DFT results

Crystal; Symmetry; Case; Method; Result; observed
potassium copper thorium sulfide K3Cu3Th2S7; Cmcm, no. 63; r²SCAN-relaxed geometry; r2SCAN0; calculated E_g^dir 3.22 eV; optical gap 2.49 eV (at an unstated temperature, by optical spectroscopy)
defect chalcopyrite mercury indium selenide; -; -; optB88-vdW; E_form -0.4 eV atom⁻¹; -
Na2In2GeS6; Cc, no. 9; at the r2SCAN+rVV10 geometry; CAM-B3LYP; calculated E_g^dir 6.10 eV; band gap 3.17 eV (powder, 298 K, UV-vis diffuse reflectance)
trirutile zinc tantalate; -; -; PBE+D3; "lattice constant a 4.765 angstrom; length of lattice vector c 9.214 angstrom"; -